crystal & space group & system & method & remark & result & measured \\
\hline
AgMoPt & I4mm, No. 107 & - & r2SCAN & - & formation enthalpy 0.05 eV/atom & - \\
NiSbO2 & C2221 & +2% uniaxial strain along [100] & PBEsol+DMFT & - & largest lasting magnetic moment of any d shell in the paramagnetic regime 0.920 μ_B; maximum short-time (τ = 0) d-shell moment 1.045 μ_B & - \\
KNaTl2Br4 & P2/m & - & MACE-MPA-0 (machine-learned potential) & - & V/N 35.8 Å3/atom & - \\
BaCuGe2 & R-3m, No. 166 & - & PET-OMat-S (machine-learned potential) & - & bulk modulus 47 GPa & - \\
Ga4In2N4PSb & Cm, No. 8 & - & PET-OMat-S (machine-learned potential) & - & bulk modulus 89 GPa & - \\
NaAlS2 & C2/c & - & r2SCAN & - & V/N 22.0 Å3/atom & - \\
Pb4SSe3 & Pmmm, No. 47 & - & r2SCAN & - & computed band gap 0.59 eV & - \\
H6KLuRu & F-43m, No. 216 & - & vdW-DF2 & - & V/N 11.1 Å3/atom & - \\
S2Te3Zn5 & Imm2, No. 44 & - & GW (G₀W₀@r2SCAN) & - & computed band gap 2.08 eV & - \\
Ag2S2Se2SiZn & C2, No. 5 & - & PET-MAD-S 1.6 (machine-learned potential) & - & V/N 22.4 Å3/atom & - \\
SrPt3Ga4 & P4/mmm & - & PBEsol & without LO-TO splitting & highest phonon wavenumber at q = 0 (without LO–TO splitting) 200 cm⁻¹ & - \\
CaO6Ta2 & C2/m, No. 12 & - & vdW-DF2 & - & V/N 14.7 Å3/atom & CaO6Ta2 (Pnma): volume 12.41 Å³/atom (diffraction) \\